Computed values

crystal	symmetry	system	method	remark	result	measured
monoclinic Mg1 O3 Zn2(100)	C2/m, No. 12	13.4 Å film	PBE+D3(BJ)	-	computed band gap 0.5 eV	Mg1 O3 Zn2 (alloy, P63mc): band gap = 3.99 eV (film, optical transmission)
monoclinic Pd1 Pt1 Te4	P2_1/c, No. 14	neutral missing Pt atom, 24-atom cell, from the pure elements	optB88-vdW	doubtful: it includes the strain energy of another functional's geometry	defect formation energy 0.4 eV	-